Calculated properties

DFT-r2SCAN run on Li4MoAs3 (No. 12) finished: cell volume per atom = 20.8 A^3/atom
DFT-r2SCAN run on U2Sc (No. 191) finished: cell volume per atom = 20.9 A^3/atom
HSE06+D3 run on molybdenum diselenide (No. 194) finished: cell volume per atom = 18.8 A^3/atom
DFT-r2SCAN run on LaPtP (No. 187) finished: cell volume per atom = 21.2 A^3/atom
r2SCAN+rVV10 run on cobalt chloride (No. 141) finished: cell volume per atom = 20.4 A^3/atom; vs expt.: CoCl2 (R-3m): volume 21.09 Å³/atom (diffraction)
r2SCAN+U run on LuVF6 (No. 74) finished: cell volume per atom = 20.6 A^3/atom
DFT-PBE run on BaMgTiS4 (No. 82) finished: cell volume per atom = 27.5 A^3/atom
r2SCAN+U run on CsAgNiF6 (No. 22) finished: cell volume per atom = 16.8 A^3/atom
r2SCAN+rVV10 run on PbHgF6 (R-3) finished: cell volume per atom = 15.3 A^3/atom
DFT-PBE run on ScNiB2 (No. 62) finished: cell volume per atom = 10.4 A^3/atom
DFT-r2SCAN run on Sr2ZnTl (Fm-3m) finished: cell volume per atom = 31.6 A^3/atom
DFT-PBE run on YFeNi (No. 129) finished: cell volume per atom = 17.8 A^3/atom
r2SCAN+D4 run on (H3O)HPCl3 (P1) finished: cell volume per atom = 17.6 A^3/atom
DFT-r2SCAN run on CsSnF5 (C2/m) finished: cell volume per atom = 18.1 A^3/atom
r2SCAN+rVV10 run on LiH6AsO6 (P21) finished: cell volume per atom = 7.1 A^3/atom
DFT-r2SCAN run on Zr8H9 (F-43m) finished: cell volume per atom = 12.7 A^3/atom
r2SCAN+rVV10 run on Be3CrO5H (No. 164) finished: cell volume per atom = 7.4 A^3/atom
DFT-r2SCAN run on NaNbN2 (No. 194) finished: cell volume per atom = 12.0 A^3/atom
DFT-PBE run on η-MgZn2 (No. 194) finished: cell volume per atom = 16.7 A^3/atom; vs expt.: volume 16.23 Å³/atom (diffraction)
DFT-PBE run on Cs5Au2Bi (No. 8) finished: cell volume per atom = 65.9 A^3/atom
DFT-r2SCAN run on Ti3Ga (No. 221) finished: cell volume per atom = 16.1 A^3/atom; vs expt.: Ti3Ga (P63/mmc): volume 16.54 Å³/atom (diffraction)
r2SCAN+rVV10 run on ReTcF8 (No. 123) finished: cell volume per atom = 11.9 A^3/atom
r2SCAN+U run on KFeCr2O8 (No. 12) finished: cell volume per atom = 15.1 A^3/atom
r2SCAN+U run on Cs3Fe5O10 (No. 1) finished: cell volume per atom = 20.1 A^3/atom